First-principles data

wurtzite zinc telluride [P63mc, no. 186] by PBEsol → formation enthalpy -0.39 eV/atom; vs observed: ZnTe (F-43m): formation enthalpy -0.6177 eV/atom (experimental value from handbooks)
MgZnSe2 [R3m] by LDA → formation enthalpy -0.93 eV/atom
rhombohedral ordered Hf0.5Zr0.5C [R-3m, no. 166] by LDA (remark: doubtful: it includes the strain energy of another functional's geometry) → formation enthalpy -0.98 eV/atom
cubic NbW3 [Pm-3m, no. 221] by PET-OMat-S (machine-learned potential) → formation enthalpy 0.48 eV/atom